formula & symmetry & case & theory & remark & ω$_{max}$(Γ) [cm⁻¹] & experimental value \\
\hline
Ca$_2$PbSe$_3$ & P$\bar{3}$m1 & - & GGA-PBEsol & without LO-TO splitting & 245 & - \\
Hg$_3$Zn$_5$S$_5$Se$_3$ & P3m1 & under biaxial strain of +2.4% in the (0001) plane & Stillinger-Weber (force field) & without LO-TO splitting & 440 & - \\
MgCdPt2In2 & P-4m2 & -2% biaxial strain in the (001) plane & r²SCAN & without LO-TO splitting & 242 & - \\
Ta$_3$N$_2$ & R$\bar{3}$c & - & HSE06 & without LO-TO splitting & 642 & - \\
CsRbZn$_2$Sb$_2$ & P$\bar{3}$m1 & - & GGA-PBEsol & without LO-TO splitting & 202 & - \\
BiNbO4 & Cmc21 & +1.5% uniaxial strain along [010] & GGA-PBEsol & without LO-TO splitting & 862 & unstrained BiNbO4 (Pnna): highest zone-centre phonon = 894 cm⁻¹ (powder, Raman scattering at room temperature) \\
Ti$_3$NiN & Cmcm & in the Zr$_3$NiN lattice & r²SCAN & without LO-TO splitting & 390 & - \\
NiCuIn & F$\bar{4}$3m & - & optB88-vdW & without LO-TO splitting & 213 & - \\
B2 VFe & - & - & PET-OMat-S (machine-learned potential) & without LO-TO splitting & 203 & - \\
Ba$_2$Mg$_3$Al & R$\bar{3}$m & - & HSEsol & without LO-TO splitting & 228 & - \\
AlScInN$_3$ & P2/m & - & GGA-PBEsol & without LO-TO splitting & 688 & - \\
In$_5$AlAs$_6$ & P3m1 & -0.75% strain applied along the [1$\bar{1}$00] axis & PET-MAD-S 1.6+D3(BJ) (machine-learned potential) & without LO-TO splitting & 370 & - \\
Ti$_3$Zn$_2$Ga & P4/mmm & under biaxial strain of -1.5% in the (001) plane & r²SCAN & without LO-TO splitting & 265 & - \\
Na2ScInI4Br2 & P-1 & - & GGA-PBEsol & without LO-TO splitting & 226 & - \\
NbFePt$_2$ & P4/mmm & - & HSE06 & without LO-TO splitting & 211 & - \\
Ga$_7$P$_3$As$_3$Sb & R3m & +2.4% axial strain along [0001] at fixed cross-section & MACE-MPA-0 (machine-learned potential) & without LO-TO splitting & 340 & - \\
TiPtAl & P6$_3$/mmc & +2.4% axial strain along [11$\bar{2}$0] at fixed cross-section & EAM (force field) & without LO-TO splitting & 305 & - \\
SrZnO$_2$ & Pnma & - & r²SCAN & without LO-TO splitting & 652 & - \\
Ti$_3$Se$_2$S$_4$ & C2/m & external pressure of 4 GPa & rVV10 & without LO-TO splitting & 361 & - \\
Be$_4$Se$_3$O & P$\bar{4}$3m & -2% strain applied along the [110] axis & GGA-PBEsol & without LO-TO splitting & 656 & - \\
La2Ag6AlGa3 & P-6m2 & - & r²SCAN & without LO-TO splitting & 273 & - \\
TaAg$_2$Ga$_3$ & P4mm & - & SOGGA11 & without LO-TO splitting & 185 & - \\
Be$_3$CdZn$_2$Te$_6$ & P3m1 & - & GGA-PBEsol & without LO-TO splitting & 484 & - \\
As3BN4 & P-43m & on the lattice of In3BN4 & rev-vdW-DF2 & without LO-TO splitting & 687 & - \\